First-principles data

With r²SCAN, we obtain for fcc Ca a dimensionless electron–phonon coupling λel-ph of 0.125 and a mean free path le of conduction electrons at room temperature of 24.54 nm.
With GGA-PBEsol, we obtain for TiRh3 [Pm-3m] a dimensionless electron–phonon coupling λel-ph of 0.390 and a mean free path le of conduction electrons at room temperature of 7.183 nm.
With GGA-PBEsol, we obtain for Pt a dimensionless electron–phonon coupling λel-ph of 0.547 and a mean free path le of conduction electrons at room temperature of 5.825 nm. In the lab, it shows an electron–phonon coupling constant of 0.6 (empirical, from tunnelling, Tc and specific heat).
With GGA-PBEsol, we obtain for D022 TiAl3 [I4/mmm] (+1% uniaxial strain along [110]) a dimensionless electron–phonon coupling λel-ph of 0.167 and a mean free path le of conduction electrons at room temperature of 14.56 nm.
With GGA-PBEsol, we obtain for W7Mo [Pm-3] a dimensionless electron–phonon coupling λel-ph of 0.274 and a mean free path le of conduction electrons at room temperature of 10.95 nm.
Calculations on Si4 V1 W1 [#65] (in the TaWSi4 lattice) with GGA-PBEsol yield a dimensionless electron–phonon coupling λel-ph of 0.199 and a mean free path le of conduction electrons at room temperature of 11.02 nm.
Calculations on B1 ZrN with GGA-PBEsol yield a dimensionless electron–phonon coupling λel-ph of 0.694 and a mean free path le of conduction electrons at room temperature of 6.085 nm. Measurements on it find an electron–phonon coupling constant of 0.67.
Calculations on L12 ScAl3 (biaxially strained by -4.5% in the (110) plane, cell otherwise fixed) with GGA-PBEsol yield a dimensionless electron–phonon coupling λel-ph of 0.168 and a mean free path le of conduction electrons at room temperature of 27.54 nm.
With GGA-PBEsol, we obtain for ordered Ta0.5Nb0.5Mo [#225] (in the TaWMo2 lattice) a dimensionless electron–phonon coupling λel-ph of 0.259 and a mean free path le of conduction electrons at room temperature of 17.37 nm.
Calculations on Be [#194] (biaxial ε∥ = -1.5%, (10-10) plane) with GGA-PBEsol yield a dimensionless electron–phonon coupling λel-ph of 0.172 and a mean free path le of conduction electrons at room temperature of 62.72 nm. Experimentally, unstrained Be (P63/mmc) has an electron–phonon coupling constant of 0.24 (empirical value).
With GGA-PBEsol, we obtain for As1 Y1 [#225] (in the ScAs lattice) a dimensionless electron–phonon coupling λel-ph of 0.107 and a mean free path le of conduction electrons at room temperature of 35.89 nm.
Calculations on delta′-LiAl3 [Pm-3m] with GGA-PBEsol yield a dimensionless electron–phonon coupling λel-ph of 0.374 and a mean free path le of conduction electrons at room temperature of 17.77 nm.
With r²SCAN, we obtain for Al [Fm-3m] (-1% uniaxial strain along [110]) a dimensionless electron–phonon coupling λel-ph of 0.365 and a mean free path le of conduction electrons at room temperature of 28.03 nm. In the lab, unstrained Al (Fm-3m) shows an electron–phonon coupling constant of 0.38 (by McMillan's formula, inverted McMillan formula from Tc and the Debye temperature).
Calculations on CsCl-type RuAl (+0.8% strain applied along the [110] axis) with GGA-PBEsol yield a dimensionless electron–phonon coupling λel-ph of 0.372 and a mean free path le of conduction electrons at room temperature of 8.675 nm.
With r²SCAN, we obtain for rocksalt LaS [#225] (under 1.5 GPa) a dimensionless electron–phonon coupling λel-ph of 0.405 and a mean free path le of conduction electrons at room temperature of 6.959 nm.
Calculations on TiB [Pnma] with GGA-PBEsol yield a dimensionless electron–phonon coupling λel-ph of 0.271 and a mean free path le of conduction electrons at room temperature of 7.331 nm.
With GGA-PBEsol, we obtain for V [#229] (biaxial ε∥ = -1%, (001) plane) (remark: doubtful) a dimensionless electron–phonon coupling λel-ph of 1.575. Measurements on unstrained V (Im-3m) find an electron–phonon coupling constant of 0.6 (empirical, from tunnelling or Tc measurements).
Calculations on Li1 Lu1 [#221] with r²SCAN yield a dimensionless electron–phonon coupling λel-ph of 0.297 and a mean free path le of conduction electrons at room temperature of 6.759 nm.
Calculations on B1 ScAs with r²SCAN yield a dimensionless electron–phonon coupling λel-ph of 0.102 and a mean free path le of conduction electrons at room temperature of 30.89 nm.
Calculations on B2 PdCu [#221] with r²SCAN yield a dimensionless electron–phonon coupling λel-ph of 0.096 and a mean free path le of conduction electrons at room temperature of 34.95 nm.
With r²SCAN, we obtain for fluorite-type PtGa2 a dimensionless electron–phonon coupling λel-ph of 0.684 and a mean free path le of conduction electrons at room temperature of 8.040 nm.
Calculations on C15 HfZn2 [Fd-3m] with GGA-PBEsol yield a dimensionless electron–phonon coupling λel-ph of 0.772 and a mean free path le of conduction electrons at room temperature of 1.850 nm.
With GGA-PBEsol, we obtain for LiPt7 [Fm-3m] a dimensionless electron–phonon coupling λel-ph of 0.416 and a mean free path le of conduction electrons at room temperature of 6.693 nm.
Calculations on Nb1 Ru1 Si1 [#216] with GGA-PBEsol (remark: doubtful) yield a dimensionless electron–phonon coupling λel-ph of 1.339 and a mean free path le of conduction electrons at room temperature of 1.262 nm.